DFT results

At the GGA-PBEsol level, chalcopyrite CuAlS2 (I-42d) shows a lattice constant a of 5.258 Å and a lattice constant c of 10.46 Å. In experiments on it, a = 5.323 Å.

At the GGA-PBEsol level, ScIn3O6 (R3) shows a mean electronic relative permittivity of 4.833, a long-wavelength refractive index (mean over directions) of 2.198 and a birefringence (extraordinary less ordinary index) of -0.069.

At the rev-vdW-DF2 level, CdCl2 (R-3m) shows a theoretical smallest direct gap of 3.450 eV. As measured, CdCl2 (R-3m) has a band gap of 6.4 eV (single crystal, near-normal-incidence reflectance).

At the GGA-PBEsol level, wurtzite ZnO (P63mc) shows a lattice constant a of 3.238 Å, a lattice constant c of 5.226 Å, a density of 5.697 g/cm³, a mean distance to the nearest neighbour of 1.973 Å and a shortest distance between two atoms of 1.973 Å. As measured, it has a = 3.25, c = 5.21 Å and a density of 5.606 g/cm³ (zincite).

According to GGA-PBE, Si2GeO6 (C2) has a density of 3.043 g/cm³, a mean distance to the nearest neighbour of 1.645 Å, a lattice constant a of 8.806 Å, a lattice constant b of 4.999 Å, a lattice constant c of 5.573 Å and a β of the conventional cell of 90.66 °.

At the GGA-PBE level, the (110) facet of L10 iron platinum (P4/mmm) (11.4 Å slab) shows a density of states within about 0.2 eV of the Fermi level of 0.802 states/eV per atom and a largest spin moment on one atom of 3.120 μB.

At the GGA-PBEsol level, the (100) facet of Sc2InN3 (C2/m) (6.8 Å slab) shows an electron affinity of 3.43 eV.

According to PET-OMat-S (machine-learned potential), In2Ga2PSb3 (R3m) has a bulk modulus of 44 GPa.